1. CrRh2 (0001) [P6_3/mmc], 6.4 Å thick: DFT-LDA DOS within ~0.2 eV of E_F 0.712 states/eV per atom
2. NdSeF [P4/nmm]: TASK maximum site-projected spin moment 2.946 μB
3. LiBeSb [P4/nmm]: DFT (PBEsol) volume 17.6 Å³/atom; vs experimental value: LiBeSb (P63mc): volume 16.78 Å³/atom (diffraction)
4. Co2Pd3Si10 [Immm]: r2SCAN meta-GGA mass per unit volume 5.524 g/cm³, mean nearest-neighbour distance 2.346 Å, cell length a 3.885 Å, cell parameter along the b axis 5.613 Å, length of lattice vector c 19.79 Å, average distance from Pd to its 8 nearest neighbors 2.476 Å